Calculated properties

* Heusler LiPd2Ge, -3% uniaxial strain along [001]: r²SCAN density of states N(E) averaged over approximately EF ± 0.2 eV 0.432 states/eV per atom, Fermi velocity averaged over the Fermi surface 7.286 10⁵ m/s, orientationally averaged unscreened plasma frequency 7.267 eV, Drude plasma frequency for light polarized in the basal plane 7.604 eV, ωp ∥ c 6.541 eV, orientationally averaged ρλ figure of merit 7.840 10⁻¹⁶ Ω m²
* ScC2 (P6/mmm): GGA-PBEsol density of states N(E) averaged over approximately EF ± 0.2 eV 0.336 states/eV per atom, Fermi velocity averaged over the Fermi surface 6.533 10⁵ m/s, orientationally averaged unscreened plasma frequency 7.261 eV, Drude plasma frequency for light polarized in the basal plane 6.902 eV, ωp ∥ c 7.929 eV, orientationally averaged ρλ figure of merit 6.990 10⁻¹⁶ Ω m²
* CsCl-type YTl: LDA density of states N(E) averaged over approximately EF ± 0.2 eV 0.691 states/eV per atom, Fermi velocity averaged over the Fermi surface 3.499 10⁵ m/s
* bct Sn (I4/mmm): r²SCAN density of states N(E) averaged over approximately EF ± 0.2 eV 0.519 states/eV per atom, Fermi velocity averaged over the Fermi surface 15.96 10⁵ m/s, orientationally averaged unscreened plasma frequency 11.54 eV, Drude plasma frequency for light polarized in the basal plane 11.84 eV, ωp ∥ c 10.91 eV, orientationally averaged ρλ figure of merit 6.097 10⁻¹⁶ Ω m²
* rock-salt ZnS (Fm-3m): PW91 (remark: doubtful) density of states N(E) averaged over approximately EF ± 0.2 eV 0.085 states/eV per atom
* alpha-Ti (P63/mmc): LDA density of states N(E) averaged over approximately EF ± 0.2 eV 1.086 states/eV per atom, Fermi velocity averaged over the Fermi surface 2.475 10⁵ m/s, orientationally averaged unscreened plasma frequency 3.938 eV, Drude plasma frequency for light polarized in the basal plane 3.895 eV, ωp ∥ c 4.023 eV, orientationally averaged ρλ figure of merit 11.34 10⁻¹⁶ Ω m²; vs observed: plasma energy = 2.52 eV (Drude fit by eye to infrared optical constants)
* rocksalt scandium monoselenide: GGA-PBE density of states N(E) averaged over approximately EF ± 0.2 eV 0.635 states/eV per atom, Fermi velocity averaged over the Fermi surface 6.317 10⁵ m/s, Hill shear modulus 40.06 GPa, VRH Young's modulus 103.4 GPa, elastic constant C11 197.5 GPa, elastic constant C12 25.09 GPa
* SrCuP (No. 194): LDA density of states N(E) averaged over approximately EF ± 0.2 eV 0.130 states/eV per atom
* TaW2 (No. 139): LDA density of states N(E) averaged over approximately EF ± 0.2 eV 0.378 states/eV per atom, Fermi velocity averaged over the Fermi surface 8.550 10⁵ m/s, Hill shear modulus 134.6 GPa, VRH Young's modulus 350.7 GPa, elastic constant C11 504.0 GPa, elastic constant C12 194.3 GPa
* body-centered cubic molybdenum: GGA-PBE density of states N(E) averaged over approximately EF ± 0.2 eV 0.614 states/eV per atom, Fermi velocity averaged over the Fermi surface 8.069 10⁵ m/s, orientationally averaged unscreened plasma frequency 8.833 eV, orientationally averaged ρλ figure of merit 5.862 10⁻¹⁶ Ω m²; vs observed: plasma energy = 5.78 eV (from infrared Drude fit, optical); Mo (Im-3m): product of resistivity and mean free path = 6.2 10⁻¹⁶ Ω m² (film, 295 K, by Fuchs' model, Fuchs-Sondheimer fit of resistivity against thickness)
* LaLiSi (No. 194): GGA-PBEsol (remark: doubtful) density of states N(E) averaged over approximately EF ± 0.2 eV 0.252 states/eV per atom
* Heusler ZrAu2In: GGA-PBEsol density of states N(E) averaged over approximately EF ± 0.2 eV 0.345 states/eV per atom, Hill shear modulus 31.61 GPa, VRH Young's modulus 88.34 GPa, elastic constant C11 156.6 GPa, elastic constant C12 136.7 GPa, elastic constant C44 65.13 GPa
* NbTaVC2 (No. 160): r²SCAN density of states N(E) averaged over approximately EF ± 0.2 eV 0.370 states/eV per atom, orientationally averaged unscreened plasma frequency 4.933 eV, Drude plasma frequency for light polarized in the basal plane 4.712 eV, ωp ∥ c 5.347 eV, orientationally averaged ρλ figure of merit 12.47 10⁻¹⁶ Ω m², resistivity–mean free path product in the basal plane 13.36 10⁻¹⁶ Ω m²
* Nb2AlC MAX phase, at 6 GPa: WC density of states N(E) averaged over approximately EF ± 0.2 eV 0.376 states/eV per atom
* L12 MgAg3 (No. 221): GGA-PBE density of states N(E) averaged over approximately EF ± 0.2 eV 0.286 states/eV per atom, Fermi velocity averaged over the Fermi surface 12.78 10⁵ m/s
* MgBNi3 (No. 221): revTPSS density of states N(E) averaged over approximately EF ± 0.2 eV 0.747 states/eV per atom
* MoC2 (No. 191), on the lattice of MoB2: rSCAN density of states N(E) averaged over approximately EF ± 0.2 eV 0.695 states/eV per atom, Fermi velocity averaged over the Fermi surface 6.087 10⁵ m/s
* InAlNSb (No. 160), on the lattice of InGaNSb: r²SCAN density of states N(E) averaged over approximately EF ± 0.2 eV 0.172 states/eV per atom
* CsCl-type LaZn (No. 221): WC density of states N(E) averaged over approximately EF ± 0.2 eV 1.006 states/eV per atom, Fermi velocity averaged over the Fermi surface 4.301 10⁵ m/s
* OsO2 (P42/mnm): r²SCAN density of states N(E) averaged over approximately EF ± 0.2 eV 0.400 states/eV per atom
* VNbCB (No. 156): GGA-PBEsol density of states N(E) averaged over approximately EF ± 0.2 eV 0.455 states/eV per atom, Fermi velocity averaged over the Fermi surface 5.319 10⁵ m/s, Hill shear modulus 158.8 GPa, VRH Young's modulus 400.6 GPa, elastic constant C11 439.7 GPa, elastic constant C12 199.9 GPa
* TiWN (I41md): optB88-vdW density of states N(E) averaged over approximately EF ± 0.2 eV 0.573 states/eV per atom
* AlB2-type tantalum diboride, +5.4% shear strain between [1-100] and [0001]: PBEsol+SOC density of states N(E) averaged over approximately EF ± 0.2 eV 0.314 states/eV per atom, Fermi velocity averaged over the Fermi surface 8.671 10⁵ m/s
* hcp strontium: GGA-PBEsol density of states N(E) averaged over approximately EF ± 0.2 eV 1.371 states/eV per atom, Fermi velocity averaged over the Fermi surface 2.481 10⁵ m/s, orientationally averaged unscreened plasma frequency 2.179 eV, Drude plasma frequency for light polarized in the basal plane 2.010 eV, ωp ∥ c 2.482 eV, orientationally averaged ρλ figure of merit 29.61 10⁻¹⁶ Ω m²
* dibarium nitride (No. 166), +1% biaxial strain in the (0001) plane: LDA density of states N(E) averaged over approximately EF ± 0.2 eV 0.675 states/eV per atom, Fermi velocity averaged over the Fermi surface 2.755 10⁵ m/s
* Al2NbRu3 (No. 123): GGA-PBE density of states N(E) averaged over approximately EF ± 0.2 eV 0.399 states/eV per atom
* Ti2NbCN2 (No. 107), on the lattice of Ti2VCN2: r²SCAN density of states N(E) averaged over approximately EF ± 0.2 eV 0.285 states/eV per atom, orientationally averaged unscreened plasma frequency 7.309 eV, Drude plasma frequency for light polarized in the basal plane 8.392 eV, ωp ∥ c 4.406 eV, orientationally averaged ρλ figure of merit 7.606 10⁻¹⁶ Ω m², resistivity–mean free path product in the basal plane 5.964 10⁻¹⁶ Ω m²
* TaCo3 (No. 221), on the lattice of TaIr3: vdW-DF2 density of states N(E) averaged over approximately EF ± 0.2 eV 1.060 states/eV per atom, Fermi velocity averaged over the Fermi surface 2.021 10⁵ m/s, spin polarization near the Fermi level -88.98 %, max. atomic spin moment ms 0.746 μ_B
* C15 CaNi2 (No. 227): GGA-PBEsol density of states N(E) averaged over approximately EF ± 0.2 eV 0.898 states/eV per atom, orientationally averaged unscreened plasma frequency 3.218 eV, orientationally averaged ρλ figure of merit 11.75 10⁻¹⁶ Ω m²
* Nb2TiC3 (No. 71): GGA-PBEsol density of states N(E) averaged over approximately EF ± 0.2 eV 0.328 states/eV per atom, Hill shear modulus 215.1 GPa, VRH Young's modulus 522.1 GPa, Poisson's ratio (Hill) 0.213, longitudinal wave velocity of the polycrystalline aggregate 9.182 km/s, S-wave velocity of the polycrystalline material 5.542 km/s
* HfSiC2 (No. 115), on the lattice of GeSiC2: revPBE density of states N(E) averaged over approximately EF ± 0.2 eV 0.076 states/eV per atom
* Lu (P63/mmc): GGA-PBE (remark: doubtful: the k-mesh, or the interpolation on it, may be too coarse) density of states N(E) averaged over approximately EF ± 0.2 eV 1.736 states/eV per atom